Calculated properties

PBEsol+DMFT predicts that CoNi3Se2S2 (Cmm2) (1 + 1 superlattice) has a largest local d moment surviving at long times in the paramagnet of 0.435 Bohr magnetons, a maximum equal-time d-shell moment of 1.548 Bohr magnetons and an effective mass enhancement of 1.441.
r2SCAN gives Lu3PbC (Pm-3m) a V/N of 21.6 A^3/atom.
PBEsol predicts that ferroelectric lithium tantalate (R3c) has a formation energy of -2.76 eV per atom. As measured, it has a formation enthalpy of -1416 kJ/mol, or -2.935 eV/atom (rhombohedral, powder, 298 K, oxide melt solution calorimetry with thermochemical cycle).
HSE12 gives a two-dimensional crystal of Po2Bi2S (bilayer, one layer rotated by 180°, Po directly above Po) a theoretical electronic band gap of 0.99 eV.
r²SCAN+D3(BJ) gives a two-dimensional crystal of Ti2PSe2 (bilayer, parallel stacking, Se over P) an a of 3.503 Å, an average nearest-neighbor distance of 2.502 Å, a thickness between the outermost atoms of 14.87 Å and a distance between the centres of the two layers of 8.926 Å.
EV93 gives HfTiBr6 (P-31m) a density of states within about 0.4 eV of the Fermi energy of 0.460 states/eV per atom.
HSE06 gives PbCdSTe (R3m) a theoretical electronic band gap of 1.08 eV.
HSE06 gives V2CoIrNi2Si6 (Pm) (SL with (m, n) = (1, 1)) a formation energy of -0.44 eV per atom.